Within PBE, L12 Ni₃Ge is found to have a mean atomic volume of 11.4 Å3/atom. Nb2Mo2SSe7 (P3m1) was studied in PBE+D3(BJ), where its mean atomic volume equals 20.1 Å3/atom. trigonal LaTiO₃ (#164) (at 10 GPa) was studied in PBEsol+U, where its largest local spin magnetic moment μ_spin equals 0.700 μB. Experimentally, LaTiO3 (orthorhombically distorted perovskite, Pnma) at ambient pressure has an ordered moment of 0.46 μB (for Ti, neutron scattering). Within PET-MAD-S 1.6 (machine-learned potential), CdScS2Cl (P2/m) is found to have a mean atomic volume of 23.0 Å3/atom. Within HSE06@PBE, Zn4SSe2Te (I-4) (+2.25% uniaxial strain along [100]) is found to have a calculated Eg (direct) of 2.004 eV. Within PBE+D3(BJ), trigonal HfSSe (#164) (remark: doubtful: differences from other cells or methods may come from unequal k-meshes, smearings or other settings) is found to have an isotropic shear modulus μ (Hill approximation) of 26.81 GPa, a Young's modulus E in the Hill approximation of 64.87 GPa, an elastic stiffness c11 of 126.5 GPa, an elastic stiffness c12 of 22.36 GPa, an elastic stiffness c13 of 9.32 GPa and an elastic stiffness c33 of 44.93 GPa. hexagonal BaMnO₃ (#186) (spins ferromagnetic) was studied in PBEsol+U, where its largest local spin magnetic moment μ_spin equals 2.650 μB. As measured, BaMnO3 (hexagonal, P63/mmc) has an ordered moment of 3 μB (for Mn, 1.8 K). Within LDA, trigonal Hf₃S₅Se (#156) is found to have a directionally averaged hole effective mass (harmonic mean) of 0.283 m₀. cubic W₄Fe₂B (#227) was studied in PBE, where its mean atomic volume equals 13.4 Å3/atom. orthorhombic AuCu₃O₈ (#38) was studied in PBE+D3(BJ), where its lattice constant b equals 2.903 angstrom, its cell parameter along the c axis equals 9.904 angstrom, its ρ equals 6.497 g/cm^3, its mean nearest-neighbour distance equals 1.916 angstrom and its shortest bond length from O to its first coordination sphere equals 1.874 angstrom. Within PBE, a sheet of Nb2S3Te is found to have a D(E) averaged from about 0.2 eV below to about 0.2 eV above EF of 0.831 states/eV per atom. Within PET-MAD-S 1.6 (machine-learned potential), tetragonal Ba₃ZnP₂S (#123) (at 1.5 GPa) is found to have a mean atomic volume of 32.2 Å3/atom. Within PBEsol, monoclinic ordered Ge₀.₇₅Si₀.₂₅O₂ (#10) (remark: without LO-TO splitting) is found to have a highest phonon wavenumber at q = 0 (without LO–TO splitting) of 862 cm^-1. Within r2SCAN, AgTaO3 (R-3c) is found to have a mean atomic volume of 12.1 Å3/atom. Experiment gives AgTaO3 (R3c) a volume of 12.10 Å³/atom (diffraction). anatase (TiO₂) (-2% uniaxial strain along [110]) was studied in Buckingham (force field), where its energy relative to the unstrained structure equals 2.299 meV per atom and its uniaxial stress (tension positive) equals -3.216 GPa. trigonal SnGe₆C (#156) (+2% uniaxial strain along [0001]) was studied in LDA, where its D(E) averaged from about 0.2 eV below to about 0.2 eV above EF equals 0.053 states/eV per atom, its energy relative to the unstrained structure equals 4.561 meV per atom and its uniaxial stress (tension positive) equals 3.533 GPa.